C5H4INO (Pna21): calculated and measured properties

### Volume
| source | value | notes |
|---|---|---|
| r2SCAN+rVV10 | 12.82 Å³/atom | calculated |
| measured | 13.10 Å³/atom | 100 K, diffraction |